DFT results

MACE-MPA-0 (machine-learned potential) run on trigonal BaSrMg4Bi4 (space group #164), (2,2) superlattice finished: average volume per atom = 33.6 Å³/atom
rev-vdW-DF2 run on tantalum disulfide (TaS2), sheet, two monolayers in the same orientation, sulfur above sulfur finished: electron work function = 6.13 eV
PBEsol run on monoclinic InAlGaN2Sb (space group #8), (2,2) superlattice finished: enthalpy of formation = -0.38 eV/atom
PBEsol run on niobium (Nb) finished: a = 3.267 Å, D_calc = 8.850 g/cm3, mean nearest-neighbour distance = 2.829 Å, mean separation ⟨d⟩ between niobium and its 8 closest neighbors = 2.829 Å [observed: a = 3.3 Å (293 K, X-ray diffraction), density = 8.569 g/cm³ (293 K)]
PBE run on cubic BTO finished: average volume per atom = 13.2 Å³/atom [observed: volume = 13.61 Å³/atom (diffraction)]
r²SCAN+rVV10 run on rhombohedral NbSTe (space group #160) (remark: doubtful) finished: density of states within about 0.4 eV of the Fermi energy = 0.731 states/eV per atom
PBE run on cubic perovskite LAO finished: computed Eg = 3.54 eV [observed: LaAlO3 (amorphous): band gap = 5.6 eV]
PBE run on monoclinic TiVGe2Si2 (space group #3), (2,2) superlattice finished: enthalpy of formation = -0.36 eV/atom
PBE+D3(BJ) run on trigonal MoWSe3Te (space group #156), (1,1) superlattice finished: D_calc = 8.557 g/cm3, mean nearest-neighbour distance = 2.566 Å, a = 3.331 Å, lattice parameter c = 13.01 Å, mean separation ⟨d⟩ between tungsten and its 6 closest neighbors = 2.546 Å, mean separation ⟨d⟩ between molybdenum and its 6 closest neighbors = 2.615 Å
MACE-MPA-0 (machine-learned potential) run on cubic ZrAlFe4 (space group #216), (1,1) superlattice finished: enthalpy of formation = -0.30 eV/atom
LDA run on cubic TiPtSi (space group #216) finished: max. Γ phonon freq. (computed cell) = 299.1 cm⁻¹
PBE+D3(BJ) run on WSSe, sheet, bilayer, 0° twist, S atop W finished: interlayer binding energy of the bilayer = 0.553 J m⁻²
HSEsol run on tin disulfide (SnS2), sheet, bilayer, 0° twist, S atop Sn finished: computed Eg = 2.09 eV
r²SCAN+D3(BJ) run on In2GaSe4, sheet (remark: doubtful) finished: electron work function = 4.12 eV
r²SCAN+D3(BJ) run on SrH2 (space group Fm-3m) finished: vL (polycrystal) = 4.961 km/s, speed of sound (shear waves, polycrystal) = 2.994 km/s, Debye temperature derived from elastic moduli = 387.1 K
PBEsol run on monoclinic SnGe3Te2Se2 (space group #8), (4,4) superlattice finished: mean separation ⟨d⟩ between tellurium and its 6 closest neighbors = 2.995 Å, mean separation ⟨d⟩ between selenium and its 6 closest neighbors = 2.881 Å
PET-OMat-S (machine-learned potential) run on orthorhombic CoPdBiAs (space group #25) finished: enthalpy of formation = -0.08 eV/atom
r2SCAN run on Ta2HfNbV2C4 (space group Pm), 1 + 1 superlattice finished: average volume per atom = 12.2 Å³/atom
BLYP+D3 run on InGaS2, sheet finished: computed Eg = 2.06 eV
SevenNet-l3i5 (machine-learned potential) run on orthorhombic MnFe3Ni3Co (space group #25), (2,2) superlattice finished: enthalpy of formation = 0.02 eV/atom
PBEsol run on monoclinic SnPtS2SeTe (space group #6), (2,2) superlattice finished: enthalpy of formation = -0.34 eV/atom
PW91 run on tetragonal AgAu (space group #123), (1,1) superlattice finished: density of states within about 0.4 eV of the Fermi energy = 0.252 states/eV per atom, directionally averaged bare plasma frequency = 8.630 eV, free-carrier plasma energy in the ab plane = 8.837 eV, ωp ∥ c = 8.201 eV, ⟨ρλ⟩ (orientational average) = 9.194 10⁻¹⁶ Ω m², in-plane ρ0 × λ (⊥ c) = 8.705 10⁻¹⁶ Ω m² [observed: Au0.5Ag0.5 (alloy, Fm-3m): plasma energy = 9.02 eV (film, Drude term of a Drude plus two-critical-point model)]
PBE+D3(BJ) run on indium monoselenide (InSe), sheet, double layer, interlayer rotation 180°, Se at the In top site finished: EA = 4.58 eV
PBE+D3(BJ) run on hafnium disulfide (HfS2), sheet, two monolayers in the same orientation, sulfur above sulfur finished: a = 3.606 Å, mean nearest-neighbour distance = 2.539 Å, height difference Δz between the highest and lowest atoms = 9.234 Å, center-to-center interlayer distance = 6.326 Å
PBEsol run on tetragonal Si6GeCSn4 (space group #115), (1,1) superlattice finished: average volume per atom = 22.5 Å³/atom
PET-MAD-S 1.6+D3(BJ) (machine-learned potential) run on trigonal Cs2MgCdBr6 (space group #164), (1,1) superlattice finished: Hill-averaged shear modulus GH = 6.14 GPa, modulus of elasticity (Hill average) = 16.39 GPa, max. Γ phonon freq. (computed cell) = 273.5 cm⁻¹, Poisson's ratio νH in the Hill approximation = 0.333
PET-OMAD-S (machine-learned potential) run on tetragonal Li2InAs (space group #123) finished: average volume per atom = 17.2 Å³/atom
PBEsol run on V2CP MAX phase (space group #194) finished: density of states within about 0.4 eV of the Fermi energy = 0.477 states/eV per atom
MS2 run on cadmium chloride (CdCl2), sheet finished: EA = 3.80 eV
AM05 run on monoclinic Cs2AgAuO2 (space group #12), (1,1) superlattice (remark: doubtful: it includes the strain energy of another functional's geometry) finished: enthalpy of formation = -0.76 eV/atom
PBEsol run on trigonal H2Cd2O2BrCl (space group #156), (2,2) superlattice finished: average volume per atom = 15.4 Å³/atom
LDA run on cubic GaZnSb (space group #216) finished: density of states within about 0.4 eV of the Fermi energy = 0.289 states/eV per atom